Simulation summary

When In2W3O12 (space group Pbcn) is calculated with HSE06, the volume is 19.1 A^3/atom. As measured, In2W3O12 (Pbcn) has a volume of 18.38 Å³/atom (diffraction).